We ran DFT (LDA) on V<sub>2</sub>Te<sub>3</sub> (No. 148) (+1% biaxial strain in the (0001) plane) and found that its magnetic moment per atom is 0.77 μB per atom.
We ran optB86b-vdW on VPt<sub>3</sub>Se<sub>8</sub> (No. 164) (-1% uniaxial strain along [1-100]) and found that its magnetic moment per atom is 0.13 μB per atom.
We ran PET-MAD-S 1.6+D3(BJ) (machine-learned potential) on 2H-WSe<sub>2</sub> and found that its frequency of the lowest Γ-point optical mode (negative values denote imaginary frequencies) is 13.08 cm⁻¹.
We ran DFT-PBEsol on B2 TiPt (No. 221) and found that its density is 13.01 g/cm^3, its average distance from each atom to its closest neighbor is 2.721 Å, its lattice constant a is 3.142 Å and its mean bond length between the Pt site and its 8 nearest neighbours is 2.721 Å. Experiment gives it a = 3.192 Å (B2).
We ran GW (G₀W₀@PBEsol) on PbSnO<sub>3</sub> (No. 99) and found that its calculated band gap E<sub>g</sub> is 2.54 eV. In experiments on PbSnO3 (Fd-3m), the band gap is 2.8 eV (powder, UV-vis diffuse reflectance).
When TiCu (No. 123) is calculated with DFT-r2SCAN (remark: doubtful: it includes the strain energy of another functional's geometry), the total energy with respect to the C2/m structure is -111.6 meV per atom.
We ran PW91 on WMoZn<sub>12</sub> (No. 166) (-1.5% biaxial strain in the (0001) plane) (remark: doubtful) and found that its density of states N(E) averaged over approximately E<sub>F</sub> ± 0.4 eV is 0.371 states/eV per atom and its spin polarization near E<sub>F</sub> is -15.01 %.
We ran rigid-ion Morse (force field) on GeZrO<sub>4</sub> (No. 65) (+2% uniaxial strain along [010]) and found that its volume per atom is 11.2 Å^3/atom. Measurements on unstrained GeZrO4 (I41/a) find a volume of 10.41 Å³/atom (diffraction).
When spinel CuV<sub>2</sub>S<sub>4</sub> (at 4.5 GPa) is calculated with DFT-PBEsol, the volume per atom is 15.5 Å^3/atom.
We ran DFT-PBEsol on HfMo2N3 (C2/m) (C2/m order with 33% unlike pairs) and found that its density of states N(E) averaged over approximately E<sub>F</sub> ± 0.4 eV is 0.343 states/eV per atom.
We ran Stillinger-Weber (force field) on ZnCdHg2S2Te2 (P3m1) (+1% biaxial strain in the (0001) plane) and found that its volume per atom is 28.1 Å^3/atom.
We ran WC on Ir<sub>2</sub>PtCuAl<sub>8</sub> (No. 21) and found that its density of states N(E) averaged over approximately E<sub>F</sub> ± 0.4 eV is 0.425 states/eV per atom.
We ran PBE+D3(BJ) on Ti<sub>3</sub>MoS<sub>7</sub>Se (No. 156) (+2.4% uniaxial strain along [11-20]) and found that its volume per atom is 18.5 Å^3/atom.
We ran DFT (LDA) on Ni<sub>3</sub>Au (No. 65) (on the lattice of Ni3Cu) and found that its magnetic moment per atom is 0.27 μB per atom. Measurements on unstrained Ni0.75Au0.25 (alloy, Fm-3m) find a saturation moment per atom of 0.32 μB (quenched solid solution, from saturation magnetisation extrapolated to 0 K).
We ran PBE+D3(BJ) on Bi<sub>4</sub>SeS (No. 164) and found that its density of states N(E) averaged over approximately E<sub>F</sub> ± 0.4 eV is 0.395 states/eV per atom.
We ran DFT-PBE on Sr<sub>2</sub>MgReO<sub>6</sub> (No. 225) and found that its density is 6.315 g/cm^3, its average distance from each atom to its closest neighbor is 2.123 Å, its lattice constant a is 7.972 Å and its mean bond length between the Mg site and its 6 nearest neighbours is 2.052 Å.